First-principles data

Crystal  Symmetry  Case  expt.  Method  Remark  Result
vacancy-ordered double perovskite Cs2TeBr6  -  -  volume 35.71 Å³/atom (diffraction)  GGA-PBEsol  -  average volume per atom 35.7 Å3/atom
NbTaSr2O7  Amm2  -  -  SevenNet-l3i5 (machine-learned potential)  -  average volume per atom 14.5 Å3/atom
TiZrHf2Si4  Pm  -4.5% uniaxial strain along [100]  -  GGA-PBEsol  -  N(E) within ~0.2 eV of EF 0.243 states/eV per atom; E_strain 31.24 meV/atom; σ (uniaxial, tension positive) -13.50 GPa
LuGaSn2  P4/nmm  -  -  r2SCAN+D3(BJ)  -  N(E) within ~0.2 eV of EF 0.361 states/eV per atom
C12H8O4S4  C2221  +1.2% biaxial strain in the (001) plane  -  r2SCAN+D3(BJ)  doubtful  directionally averaged hole effective mass (harmonic mean) 8.775 m_0
Sn3SeTe2  Immm  -  -  r²SCAN  -  average volume per atom 30.6 Å3/atom
CoRuP2  P21/m  +1% uniaxial strain along [010]  -  GGA-PBEsol  -  average volume per atom 12.4 Å3/atom
Mg2ZnO3  I4/mmm  -  -  LDA  -  average volume per atom 9.3 Å3/atom
FeHf2N  R3m  -  -  GGA-PBEsol  -  N(E) within ~0.2 eV of EF 0.522 states/eV per atom; average electron speed at the Fermi level 2.987 10⁵ m/s; spin polarisation near the Fermi level -7.40 %; highest spin moment of any atom 1.066 Bohr magnetons
C5H5FAtN  P21/m  -  -  PET-MAD-S 1.6+D3(BJ) (machine-learned potential)  -  formation energy -0.26 eV atom⁻¹
PtSn2ZrS8  P3m1  -  -  AK13  -  effective mass of electrons 0.86 m_0
V2Sr3O8  R-3m  +2% biaxial strain in the (10-10) plane  unstrained V2Sr3O8 (R-3m): volume 14.10 Å³/atom (diffraction)  HSE06  -  average volume per atom 14.5 Å3/atom